With PBEsol, we obtain for B2 AuZn [Pm-3m] (-0.5% uniaxial strain along [111]) a calculated VBM–CBM gap of 0.0 eV. Experiment gives unstrained AuZn (CsCl type, Pm-3m) a band gap of 0 eV (a metal, no gap). With LDA (VWN), we obtain for Au2Pb [Fd-3m] a calculated VBM–CBM gap of 0.0 eV. Experiment gives it a band gap of 0 eV (a metal, no gap). With GW (G0W0 from LDA), we obtain for rhombohedral barium titanate (under 7.5 GPa) a calculated VBM–CBM gap of 3.4 eV. Measurements on BaTiO3 (P4mm) find a band gap of 3.3 eV (n-type). Calculations on AlGa2N3 [I-4m2, #119] with GW (G0W0 from PBE) yield a calculated VBM–CBM gap of 3.7 eV. Measurements on AlGa2N3 (alloy, P63mc) find a band gap of 4.09 eV (film, photoluminescence peak).